With PBEsol, we obtain for TiRhCoPb (R3m, rhombohedral) an atomic volume of 15 Å³ per atom.

With r²SCAN, we obtain for Al3S4 (Cmmm, orthorhombic) an atomic volume of 18 Å³ per atom.

With PBEsol, we obtain for Cr4Fe2AlGa (Pmmn) an atomic volume of 11 Å³ per atom.

With LDA, we obtain for TiSe3 (Cmcm) an atomic volume of 20 Å³ per atom.

Calculations on TaCu5 (P-62m, hexagonal) with PBEsol yield an atomic volume of 12 Å³ per atom.

Calculations on TiV4Cr (F-43m, cubic) with PBEsol yield an atomic volume of 14 Å³ per atom.

Calculations on MgTi2TaO6 (R3, rhombohedral) (under biaxial strain of +0.8% in the (0001) plane) with PET-OMat-S (machine-learned potential) yield an atomic volume of 11 Å³ per atom.

In experiments on C3H20Cl2N2O5Pt (P-1) at ambient pressure, the volume is 9.32 Å³/atom (150 K, diffraction). Calculations on C3H20Cl2N2O5Pt (P-1, triclinic) (at 2 GPa) with MACE-MPA-0+D3(BJ) (machine-learned potential) yield an atomic volume of 9 Å³ per atom.

With rev-vdW-DF2, we obtain for VWIn (P3m1, trigonal) an atomic volume of 16 Å³ per atom.

With HSEsol, we obtain for Mg3La2O6 (R3m) an atomic volume of 15 Å³ per atom.

With rigid-ion Morse (force field), we obtain for SiGeO4 (I-4, tetragonal) (remark: doubtful) an atomic volume of 19 Å³ per atom.

Calculations on InGa3Sb2As2 (P3m1) with SG4 yield an atomic volume of 27 Å³ per atom.

With r2SCAN+D3(BJ), we obtain for NbW3S3Se5 (P3m1, trigonal) (at 1 GPa) an atomic volume of 19 Å³ per atom.

With MS-B86bl, we obtain for MoIr2Co (Amm2) an atomic volume of 13 Å³ per atom.

Calculations on In2BPAs2 (Pm) with r²SCAN yield an atomic volume of 22 Å³ per atom.

With rVV10, we obtain for O1-NiO2 (P-3m1, trigonal) (under uniaxial strain of +0.8% in the [1-100] direction) (remark: doubtful: it relaxed to a cell whose proportions differ from the given one's by over 8%) an atomic volume of 10 Å³ per atom.

With r²SCAN, we obtain for VCu5 (Cmmm, orthorhombic) an atomic volume of 12 Å³ per atom.

Calculations on FeIrN4 (P2_12_12, orthorhombic) with HSE06 yield an atomic volume of 8 Å³ per atom.

Experimentally, CO2 (Pa-3) has a volume of 14.82 Å³/atom (150 K, diffraction). Calculations on CO2 (Pnma, orthorhombic) with r2SCAN+D3(BJ) (remark: doubtful) yield an atomic volume of 14 Å³ per atom.

With r²SCAN, we obtain for Pb7SnS6Se2 (P2/m, monoclinic) (under biaxial strain of +1.5% in the (100) plane) an atomic volume of 28 Å³ per atom.

Calculations on Mg4Pt2PdCu (R-3m) with PET-OMat-S (machine-learned potential) yield an atomic volume of 16 Å³ per atom.

Experiment gives CaIrO3 (Cmcm) at ambient pressure a volume of 11.31 Å³/atom (205 K, diffraction). With r²SCAN, we obtain for CaIrO3 (P6_322, hexagonal) (at 6 GPa) an atomic volume of 13 Å³ per atom.

With r2SCAN+D3(BJ), we obtain for Sc3SbSe2Te4 (Pm) an atomic volume of 28 Å³ per atom.

Calculations on Ni4Cu5Al3 (P3m1, trigonal) with MACE-MPA-0 (machine-learned potential) yield an atomic volume of 12 Å³ per atom.